DFT results

compound  space group  theory  result  measured
PbC2N2H7I2Br  P1  HSE06 with spin-orbit coupling  uniaxial spin fraction at the CB edge (HSE06) 60 %; HSE06 spin splitting at the conduction band minimum 141 meV; conduction-band split-off energy (HSE06) 1.571 eV; bandgap calculated using HSE06 with SOC 1.17 eV; fraction of the valence-band-edge spin texture along a single axis (HSE06) 56 %; VB-edge spin splitting Δ_v from HSE06 18 meV  -
LaSb₃Te₆  R3m, rhombohedral  HSE06 with spin-orbit coupling  uniaxial spin fraction at the CB edge (HSE06) 50 %; HSE06 spin splitting at the conduction band minimum 163 meV; bandgap calculated using HSE06 with SOC 0.11 eV; fraction of the valence-band-edge spin texture along a single axis (HSE06) 50 %; VB-edge spin splitting Δ_v from HSE06 114 meV; linear spin-splitting coefficient at the valence band maximum (HSE06) 3.04 eV Å  -
YBiO₃  R3c, rhombohedral  HSE06 with spin-orbit coupling  uniaxial spin fraction at the CB edge (HSE06) 97 %; HSE06 spin splitting at the conduction band minimum 314 meV; bandgap calculated using HSE06 with SOC 3.85 eV; VB-edge spin splitting Δ_v from HSE06 0.000 meV; HSE06 k-linear spin-splitting coefficient at the CBM 1.22 eV Å; overall uniaxial spin fraction at the conduction band minimum in HSE06 97 %  YBiO3 (defective fluorite-type cubic, Fm-3m): smallest direct gap 3.6 eV (film, spectroscopic ellipsometry and optical transmission)
Sr₃CaHf₄O₁₂  Pm, monoclinic  HSE06 with spin-orbit coupling  uniaxial spin fraction at the CB edge (HSE06) 58 %; HSE06 spin splitting at the conduction band minimum 2 meV; conduction-band split-off energy (HSE06) 0.217 eV; bandgap calculated using HSE06 with SOC 5.81 eV; fraction of the valence-band-edge spin texture along a single axis (HSE06) 99 %; VB-edge spin splitting Δ_v from HSE06 3 meV  -
HgAlSbTe  Pmn2₁, orthorhombic  HSE06 with spin-orbit coupling  uniaxial spin fraction at the CB edge (HSE06) 100 %; HSE06 spin splitting at the conduction band minimum 0.000 meV; bandgap calculated using HSE06 with SOC 0.92 eV; fraction of the valence-band-edge spin texture along a single axis (HSE06) 100 %; VB-edge spin splitting Δ_v from HSE06 6 meV; linear spin-splitting coefficient at the valence band maximum (HSE06) 0.57 eV Å  -
BaPbBiAsF4  P3m1  HSE06 with spin-orbit coupling  uniaxial spin fraction at the CB edge (HSE06) 50 %; HSE06 spin splitting at the conduction band minimum 141 meV; bandgap calculated using HSE06 with SOC 0.92 eV; fraction of the valence-band-edge spin texture along a single axis (HSE06) 50 %; VB-edge spin splitting Δ_v from HSE06 26 meV; linear spin-splitting coefficient at the valence band maximum (HSE06) 0.52 eV Å  -
BiAsTe₂S  R3m, rhombohedral  HSE06 with spin-orbit coupling  uniaxial spin fraction at the CB edge (HSE06) 50 %; HSE06 spin splitting at the conduction band minimum 121 meV; bandgap calculated using HSE06 with SOC 0.11 eV; fraction of the valence-band-edge spin texture along a single axis (HSE06) 50 %; VB-edge spin splitting Δ_v from HSE06 135 meV; linear spin-splitting coefficient at the valence band maximum (HSE06) 3.23 eV Å  -
Pb₃BiAuS₅  R3m, rhombohedral  HSE06 with spin-orbit coupling  uniaxial spin fraction at the CB edge (HSE06) 50 %; HSE06 spin splitting at the conduction band minimum 0.000 meV; bandgap calculated using HSE06 with SOC 0.52 eV; fraction of the valence-band-edge spin texture along a single axis (HSE06) 58 %; VB-edge spin splitting Δ_v from HSE06 14 meV; linear spin-splitting coefficient at the valence band maximum (HSE06) 0.16 eV Å  -